DFT results

formula & symmetry & case & method & remark & net magnetization [Bohr magnetons per atom] & measured \\
\hline
VHfBr6 & #162 & uud spin arrangement & DFT (LDA) & - & 0.12 & - \\
AgCo & #156 & - & DFT-PBEsol & - & 0.83 & - \\
HfCrF6 & #139 & ferromagnetic (001) sheets with alternating magnetization & DFT-r2SCAN & - & 0.00 & - \\
Co3Ge & Fm-3m & - & r2SCAN+rVV10 & - & 1.09 & - \\
MoNbTi2Se8 & #8 & (100) biaxial strain, ε∥ = +1.5%, ε⊥ = 0 & DFT-HSE06 & - & 0.09 & - \\
RuMn4Hf5 & #123 & - & DFT-PBEsol & doubtful & 0.12 & - \\
Th3P4-type Sm3S4 & - & lattice parameters set to La3S4 values & DFT-PBEsol & - & 2.29 & - \\
Mn2Ag2ZnO6 & #148 & - & HSE12s & - & 0.55 & - \\
Pt2VSe6 & #164 & lattice parameters set to VPt2S6 values & rev-vdW-DF2 & - & 0.12 & - \\
PtFe2 & #164 & at p = 20 GPa & DFT-HSE06 & - & 2.29 & - \\
CdAl2Co4Mn & #47 & - & AM05 & - & 0.54 & - \\
Ga2ZnIr2Co2Fe & #42 & - & DFT-PBEsol & - & 0.59 & - \\
PdMnFe2 & #225 & at p = 15 GPa & DFT-PBEsol & doubtful & 1.79 & - \\
In4Cr2Ca & #139 & - & DFT-PBEsol & not the ground state & 0.93 & - \\
Mn6Te5S & #155 & - & MS1 & not the ground state; doubtful: it relaxed to a cell whose proportions differ from the given one's by over 8% & 2.46 & - \\
Fe2LuO4 & #166 & - & DFT-PBEsol & - & 1.29 & net moment = 0.414 μB/atom (a saturated moment, from the magnetisation) \\
Ni2Pt2CoFe & #187 & - & DFT-r2SCAN & - & 1.23 & - \\
RhLi2Cs2O4 & #71 & +3% (001) biaxial strain & SCAN+rVV10 & - & 0.11 & - \\
WMnPbO6 & #149 & +−+− spin arrangement & LDA+U & - & 0.00 & - \\
Pt2USi2 & #139 & - & LDA (VWN) & - & 0.00 & - \\
CrFe5Al2 & I4/mmm & +1.2% uniaxial strain along [001] & MS1 & - & 0.55 & - \\
Mn5Co6Ge & Immm & +1% uniaxial strain along [001] & DFT-r2SCAN & - & 1.75 & - \\
V9O17 & #2 & (001) biaxial strain, ε∥ = +1.5%, ε⊥ = 0 & DFT-r2SCAN & - & 0.42 & - \\
InAu2PdCo & #156 & - & DFT-r2SCAN & - & 0.00 & - \\
VTiHfSe6 & #8 & uniaxially strained by +3% along [010] & vdW-DF-C09 & - & 0.13 & - \\
HfCrNb2C4 & C2/m & on the lattice of TiCrNb2C4 & DFT-r2SCAN & - & 0.25 & - \\
Nb2Ni3S8 & #164 & - & HSE06+D3(BJ) & not the ground state & 0.46 & - \\
Ir2MnTa & #123 & uud spin arrangement & r2SCAN+SOC & - & 0.24 & - \\
CuPtCo4 & #174 & - & DFT-HSE06 & - & 1.38 & - \\
Ga6MoNb & #123 & - & r2SCAN+rVV10 & - & 0.10 & - \\
C4H12Br4FeAs & #216 & at p = 3 GPa & r2SCAN+D3(BJ) & - & 0.23 & - \\
Ni4Fe3V2 & #12 & - & DFT-r2SCAN & doubtful & 0.72 & - \\